First-principles data

## Zr4CoAg [P4/mmm]
DFT (r2SCAN) results
remark: the magnetic order is undecided
largest atomic moment: 1.54 μB
magnetisation: 0.00 T
size of the spin polarisation at Fermi level: 0.00 %
lead of parallel spins over the best other order: -3 meV per magnetic atom

## Sr$_{2}$TbRuO$_{6}$ [P2$_{1}$/c]
DFT (r2SCAN) results
remark: 4f moments left out
largest atomic moment: 1.60 μB
magnetisation: 0.00 T
lead of parallel spins over the best other order: -35 meV per magnetic atom
observed: ordered moment = 4.98 μB (powder, for Tb, 10 K, neutron diffraction)

## Mg$_{6}$GaO$_{8}$ [Fm$\bar{3}$m]
DFT (r2SCAN) results
largest atomic moment: 0.16 μB
magnetisation: 0.08 T
size of the spin polarisation at Fermi level: 100 %

## HfFe$_{6}$Ga$_{6}$ [Immm]
DFT (r2SCAN) results
largest atomic moment: 2.53 μB
magnetisation: 0.90 T
size of the spin polarisation at Fermi level: 42 %
lead of parallel spins over the best other order: 28 meV per magnetic atom

## Ca$_{2}$MnS$_{3}$ [Pnma]
r2SCAN+rVV10 results
largest atomic moment: 4.02 μB
magnetisation: 0.00 T
lead of parallel spins over the best other order: -92 meV per magnetic atom

## Mg3NiO4 [Pm-3m]
DFT (r2SCAN) results
largest atomic moment: 1.56 μB
magnetisation: 0.00 T
lead of parallel spins over the best other order: -209 meV per magnetic atom

## ZrFe$_{4}$Al [F$\bar{4}$3m]
DFT (r2SCAN) results
largest atomic moment: 2.30 μB
magnetisation: 1.07 T
size of the spin polarisation at Fermi level: 22 %
lead of parallel spins over the best other order: 72 meV per magnetic atom

## Bi4Ir6O19 [I23]
DFT (r2SCAN) results
remark: the magnetic order is undecided
largest atomic moment: 0.48 μB
magnetisation: 0.05 T
size of the spin polarisation at Fermi level: 9 %
lead of parallel spins over the best other order: -10 meV per magnetic atom

## CuMnVO$_{4}$ [Cmcm]
r2SCANh results
largest atomic moment: 4.20 μB
magnetisation: 0.00 T
lead of parallel spins over the best other order: -10 meV per magnetic atom

## Co$_{8}$Pt$_{3}$ [C2/m]
DFT (r2SCAN) results
largest atomic moment: 2.09 μB
magnetisation: 1.42 T
size of the spin polarisation at Fermi level: 71 %
lead of parallel spins over the best other order: 63 meV per magnetic atom

## HfTi2Ge [Cmcm]
DFT (r2SCAN) results
largest atomic moment: 0.62 μB
magnetisation: 0.00 T
size of the spin polarisation at Fermi level: 0.00 %
lead of parallel spins over the best other order: -16 meV per magnetic atom

## ThCr2Si2-type LaCo2Si2 [I4/mmm]
DFT (r2SCAN) results
largest atomic moment: 0.77 μB
magnetisation: 0.00 T
size of the spin polarisation at Fermi level: 0.00 %
lead of parallel spins over the best other order: -12 meV per magnetic atom

## Ti2Zn2Al [I4/mmm]
DFT (r2SCAN) results
largest atomic moment: 0.54 μB
magnetisation: 0.00 T
size of the spin polarisation at Fermi level: 0.00 %
lead of parallel spins over the best other order: -6 meV per magnetic atom

## η-Zr$_{3}$Zn$_{3}$O
DFT (r2SCAN) results
largest atomic moment: 0.04 μB
magnetisation: 0.03 T
size of the spin polarisation at Fermi level: 10 %

## brannerite-type MnV2O6 [C2/m]
r2SCAN+U results
remark: the magnetic order is undecided
largest atomic moment: 4.10 μB
magnetisation: 0.57 T
lead of parallel spins over the best other order: 0.0 meV per magnetic atom

## CaLa4N4 [I4/m]
DFT (r2SCAN) results
remark: the magnetic order is undecided
largest atomic moment: 0.05 μB
magnetisation: 0.06 T
size of the spin polarisation at Fermi level: 4 %

## Ti$_{2}$Mn$_{4}$Al$_{3}$ [P$\bar{3}$m1]
DFT (r2SCAN) results
largest atomic moment: 3.11 μB
magnetisation: 0.00 T
size of the spin polarisation at Fermi level: 0.00 %

## Mn$_{2}$CoGe [Imm2]
DFT (r2SCAN) results
largest atomic moment: 3.51 μB
magnetisation: 0.00 T
size of the spin polarisation at Fermi level: 0.00 %
lead of parallel spins over the best other order: -44 meV per magnetic atom
observed: Mn2CoGe (F-43m): saturation moment per atom = 0.7475 μB (polycrystal, 5 K, SQUID)

## Ca$_{5}$VO$_{6}$ [C2/m]
r2SCAN+U results
largest atomic moment: 2.30 μB
magnetisation: 0.00 T
lead of parallel spins over the best other order: -6 meV per magnetic atom

## MnRh$_{4}$In$_{3}$ [P4/mmm]
DFT (r2SCAN) results
largest atomic moment: 4.12 μB
magnetisation: 0.43 T
size of the spin polarisation at Fermi level: 1 %
lead of parallel spins over the best other order: 27 meV per magnetic atom

## Sr$_{9}$Sn$_{3}$N$_{2}$ [P$\bar{3}$m1]
DFT (r2SCAN) results
largest atomic moment: 0.02 μB
magnetisation: 0.02 T
size of the spin polarisation at Fermi level: 25 %

## MnNi$_{7}$ [Fm$\bar{3}$m]
DFT (r2SCAN) results
largest atomic moment: 3.51 μB
magnetisation: 1.16 T
size of the spin polarisation at Fermi level: 67 %
lead of parallel spins over the best other order: 87 meV per magnetic atom

## TiVFe$_{6}$ [P4/mmm]
DFT (r2SCAN) results
largest atomic moment: 2.71 μB
magnetisation: 1.27 T
size of the spin polarisation at Fermi level: 18 %

## TlCu$_{5}$V$_{3}$O$_{13}$ [P$\bar{1}$]
r2SCAN+U results
remark: the magnetic order is undecided
largest atomic moment: 0.72 μB
magnetisation: 0.00 T
lead of parallel spins over the best other order: -7 meV per magnetic atom

## NaFeSnO4 [Pnma]
r2SCAN+U results
largest atomic moment: 4.00 μB
magnetisation: 0.00 T
lead of parallel spins over the best other order: -4 meV per magnetic atom

## K$_{2}$CeMnO$_{4}$ [P2/m]
r2SCAN+U results
largest atomic moment: 4.29 μB
magnetisation: 0.00 T
lead of parallel spins over the best other order: -1 meV per magnetic atom

## titanium gold nitride Ti₃AuN [Pm-3m]
DFT (r2SCAN) results
largest atomic moment: 0.25 μB
magnetisation: 0.20 T
size of the spin polarisation at Fermi level: 64 %
lead of parallel spins over the best other order: 8 meV per magnetic atom

## NaBa$_{3}$Ru$_{2}$O$_{9}$ [P6$_{3}$/mmc]
DFT (r2SCAN) results
largest atomic moment: 1.17 μB
magnetisation: 0.00 T
size of the spin polarisation at Fermi level: 0.00 %
lead of parallel spins over the best other order: -22 meV per magnetic atom

## NbMnSi [P$\bar{6}$2m]
DFT (r2SCAN) results
largest atomic moment: 2.82 μB
magnetisation: 0.00 T
size of the spin polarisation at Fermi level: 0.00 %
lead of parallel spins over the best other order: -80 meV per magnetic atom

## olivine-type Mn$_{2}$SiS$_{4}$
DFT (r2SCAN) results
largest atomic moment: 4.34 μB
magnetisation: 0.00 T
lead of parallel spins over the best other order: -65 meV per magnetic atom

## Ni$_{3}$Cu$_{4}$Zn [C2/m]
DFT (r2SCAN) results
remark: the magnetic order is undecided
largest atomic moment: 0.30 μB
magnetisation: 0.00 T
size of the spin polarisation at Fermi level: 0.00 %
lead of parallel spins over the best other order: -1 meV per magnetic atom

## LiCaUF8 [I-4]
r2SCAN+U results
remark: the magnetic order is undecided
largest atomic moment: 0.87 μB
magnetisation: 0.08 T
lead of parallel spins over the best other order: 0.0 meV per magnetic atom